{"formula": "orthorhombic HfZr2CN2", "sg": "Immm", "xc": "DFT-r2SCAN", "magnetic moment [μB/atom]": 0.00}
{"formula": "orthorhombic SrCaSn2O6", "sg": "Pmc2_1", "xc": "a hybrid's calculation of manganese's light (HSE06 ΔSCF on r2SCAN+U's structure, scaled to measurement)", "energy of Mn²⁺'s emission [eV]": 2.05}
{"formula": "monoclinic Ba2HgTeO6", "sg": "C2/m", "xc": "DFT-r2SCAN", "bulk modulus [GPa]": 97}
{"formula": "tetragonal Ta4AsSe", "sg": "P4mm", "xc": "r2SCAN+rVV10", "magnetic moment [μB/atom]": 0.00}
{"formula": "hexagonal Ti2W2C3N", "sg": "P6_3/mmc", "xc": "DFT-r2SCAN", "volume [Å³/atom]": 10.0}
{"formula": "rhombohedral Hf3ZrS8", "sg": "R-3m", "xc": "r2SCAN+rVV10", "density [g/cm³]": 5.35, "energy above competing phases [meV/atom]": 10, "cohesive energy [eV/atom]": 6.01}
{"formula": "tetragonal Mg3ZnTe4", "sg": "I-42m", "xc": "r2SCAN+rVV10", "volume [Å³/atom]": 32.2}
{"formula": "tetragonal MgCd4O5", "sg": "I4/m", "xc": "DFT-r2SCAN", "density [g/cm³]": 7.44, "energy above competing phases [meV/atom]": 47, "cohesive energy [eV/atom]": 3.56}
{"formula": "SiS2F12", "sg": "R-3", "case": "(0001) surface", "xc": "r2SCAN+rVV10", "surface energy [J/m2]": 0.08}
{"formula": "tetragonal La12Sc8Al11BO48", "sg": "I-4", "case": "site: La1", "xc": "PBEsol, at the ground state's structure", "estimated depth of Ce³⁺'s 5d level below the conduction band [eV]": 0.34}
{"formula": "(10-1) monoclinic GaAlO3 surface", "sg": "P2/c", "case": "slab: large", "xc": "the study of adsorption in HSE06+D4 (starting from r2SCAN's structures)", "adsorption energy of OH by HSE06+D4 [eV]": 1.39}
{"formula": "Ag4Hg4V3O12(PO4)", "sg": "C2", "xc": "DFT-r2SCAN", "volume [Å³/atom]": 14.2}
{"formula": "CoAlGeO5", "sg": "P-1", "xc": "TASK", "calculated excess of the least direct gap over the band gap in TASK [eV]": 0.10}
{"formula": "trigonal Cd3ZnTe4", "sg": "P3m1", "xc": "r2SCAN+rVV10", "shear modulus [GPa]": 15, "Young's modulus [GPa]": 40}
{"formula": "orthorhombic Sn3I4Br2", "sg": "Fdd2", "xc": "DFT-r2SCAN", "formation energy [eV/atom]": -0.61}
{"formula": "trigonal NaCuZnTe2", "sg": "P3m1", "xc": "DFT-r2SCAN", "magnetic moment [μB/atom]": 0.00}
{"formula": "Cs2LuYSi2S8", "sg": "P21", "xc": "PBEsol, at the ground state's structure", "estimated depth of Ce³⁺'s 5d level below the conduction band [eV]": 0.66}
{"formula": "orthorhombic Sc6Ge7Br", "sg": "Pmmn", "xc": "r2SCAN+rVV10", "volume [Å³/atom]": 19.9}
{"formula": "Li4SrMg4", "sg": "I4/mmm", "case": "(211) surface", "xc": "DFT-r2SCAN", "work function [eV]": 3.02}
{"formula": "monoclinic NaNbN2", "sg": "C2/c", "xc": "DFT-HSE06", "calculated band gap [eV]": 2.24}
{"formula": "(10-12) hexagonal MnIrGa surface", "sg": "P6_3/mmc", "xc": "DFT-r2SCAN", "surface energy [J/m2]": 1.40}
{"formula": "(140) orthorhombic LiSr4AgAs2Te2 surface", "sg": "Pmmn", "xc": "r2SCAN+rVV10", "surface energy [J/m2]": 0.77}
{"formula": "cubic Cs2NaYH6", "sg": "Fm-3m", "xc": "DFT-HSE06", "magnetic moment [μB/atom]": 0.00}
{"formula": "(101) orthorhombic Zn2GaGeSiAs5 surface", "sg": "C222_1", "xc": "r2SCAN+rVV10", "ionization potential [eV]": 5.26}